{"compound": "Zn5S2Se2Te", "space_group": "#119", "system": "uniaxial [001] strain of +2%", "method": "DFT (PBEsol)", "a-axis lattice constant [angstrom]": 3.955, "c [angstrom]": 28.42, "density ρ [g/cm3]": 5.054, "mean nearest-neighbour distance [angstrom]": 2.415, "shortest Se–neighbor distance in the first coordination shell [angstrom]": 2.444, "maximum first-shell Se–neighbour separation r_max [angstrom]": 2.446}
{"compound": "α-Ga2O3", "space_group": "#167", "system": "at a pressure of 2 GPa", "method": "MACE-MPA-0 (machine-learned potential)", "volume [Å^3/atom]": 9.9, "experimental value": "Ga2O3 (C2/m) at ambient pressure: volume 10.44 Å³/atom (273 K, diffraction)"}
{"compound": "PbLaScO4", "space_group": "#107", "method": "DFT (PBEsol)", "volume [Å^3/atom]": 14.5}
{"compound": "Cu6GaAlF12", "space_group": "#166", "method": "DFT (PBEsol)", "density ρ [g/cm3]": 4.245, "mean nearest-neighbour distance [angstrom]": 1.918, "a-axis lattice constant [angstrom]": 5.929, "c [angstrom]": 27.21, "d_avg (Cu site to first-shell neighbours) [angstrom]": 2.875}
{"compound": "half-Heusler LuAuSn", "method": "DFT (PBE)", "density of states within about 0.2 eV of the Fermi energy [states/eV per atom]": 0.074}
{"compound": "KAlF4", "space_group": "I-4m2", "system": "on the lattice of KGaF4", "method": "SCAN", "hole eff. mass (directional harmonic avg.) [m_e]": 3.873}
{"compound": "AuGaPAs", "space_group": "R3m", "method": "PET-MAD-S 1.6 (machine-learned potential)", "E_f [eV atom⁻¹]": -0.09}
{"compound": "ThCr2Si2-type BaNi2As2", "system": "uniaxial [001] strain of -2%", "method": "DFT (PBE)", "a-axis lattice constant [angstrom]": 4.186, "c [angstrom]": 11.62, "density ρ [g/cm3]": 6.600, "mean nearest-neighbour distance [angstrom]": 2.588, "shortest As–neighbor distance in the first coordination shell [angstrom]": 2.369, "maximum first-shell As–neighbour separation r_max [angstrom]": 2.369, "experimental value": "unstrained BaNi2As2 (I4/mmm): a = 4.142 Å"}
{"compound": "MgO", "system": "uniaxial [111] strain of -1.5%", "method": "rigid-ion Morse (force field)", "energy relative to the unstrained structure [meV atom⁻¹]": 1.740, "longitudinal stress in uniaxial tension (+) or compression (−) [GPa]": -3.861}
{"compound": "Al2AsSb", "space_group": "#115", "method": "PET-OMat-S (machine-learned potential)", "volume [Å^3/atom]": 26.7}
{"compound": "HfSn3O8", "space_group": "#47", "system": "biaxially strained by +3% in the (010) plane", "method": "PET-OMat-S (machine-learned potential)", "volume [Å^3/atom]": 13.3}
{"compound": "Hf3CoPd2Ge3", "space_group": "#38", "method": "DFT (PBE)", "E_f [eV atom⁻¹]": -0.72}